First-principles data

## wolframite-type ScNbO4 (space group P2/c), on the lattice of InNbO4
HSE06 results
computed band gap: 5.0 eV
experiment: unstrained ScNbO4 (monoclinic wolframite-type, P2/c): band gap = 4.8 eV (powder, UV-vis diffuse reflectance)

## Zn2Sn2As3Sb (space group C2)
r2SCAN results
remark: doubtful: the gap is so narrow that the bands may be crossed or inverted
computed smallest direct gap: 0.125 eV

## Ag2HgGeTe4 (space group I-4, No. 82), +1.5% biaxial strain in the (001) plane
PBEsol results
energy relative to the unstrained cell: 1.615 meV/atom
mean in-plane stress, positive in tension: 0.560 GPa

## In2Ga3As4Sb (space group R3m, No. 160)
r2SCAN results
remark: without LO-TO splitting
top optical phonon: 258 cm-1

## ScNbV4 (space group F-43m, No. 216)
PBEsol results
remark: doubtful: the cell is unstable against strain in DFT
elastic constant C11: 115.2 GPa
elastic constant C12: 172.5 GPa
elastic constant C44: 10.14 GPa

## CaY3Pt4Zn2 (space group C2)
r2SCAN results
mean distance from the Zn site to its 4 nearest neighbours: 2.613 Å

## ordered In0.2Al0.8N (space group Imm2, No. 44), -3% biaxial strain in the (001) plane
r2SCAN results
lattice constant a: 3.067 Å
lattice constant b: 15.47 Å
lattice constant c: 4.621 Å
density: 4.436 g/cm³
mean distance to the nearest neighbour: 1.890 Å
shortest distance from Al to its first shell of neighbours: 1.852 Å

## Ta5Pt (space group Cmmm)
r2SCAN results
volume: 17 Å³/atom

## GaAlBSbP2 (space group C2, No. 5)
r2SCAN results
energy of formation: -0.1 eV/atom

## NaAlSi (space group P63/mmc)
PBEsol results
volume: 23 Å³/atom
experiment: NaAlSi (P4/nmm): volume = 21.03 Å³/atom (diffraction)

## ZrVS3Te (space group P3m1)
vdW-DF2 results
net moment: 0.2 μB/atom

## CuZn3Te4 (space group P-43m, No. 215)
r2SCAN results
density of states within about 0.2 eV of the Fermi level: 0.504 states/eV per atom

## Cu2InAlS4 (space group I-42m, No. 121)
PBEsol results
hole mass (harmonic mean over directions): 0.355 m_e
shear modulus (Hill average): 30.69 GPa
Young's modulus (Hill average): 82.08 GPa
elastic constant C11: 109.5 GPa
elastic constant C12: 74.93 GPa

## Mn4Al3Si (space group P4/mmm, No. 123), +1.5% biaxial strain in the (001) plane
PBEsol results
lattice constant a: 2.881 Å
lattice constant c: 11.60 Å
density: 5.671 g/cm³
mean distance to the nearest neighbour: 2.482 Å
shortest distance from Si to its first shell of neighbours: 2.393 Å
longest distance from Si to its first shell of neighbours: 2.393 Å

## Ba2CrNbS4O2 (space group I4/mmm, No. 139)
HSE06 results
remark: not the ground state
net moment: 0.3 μB/atom

## orthorhombic WP, +2% biaxial strain in the (010) plane
PET-OMat-S (machine-learned potential) results
volume: 15 Å³/atom
experiment: unstrained WP (Pnma): volume = 14.39 Å³/atom (diffraction)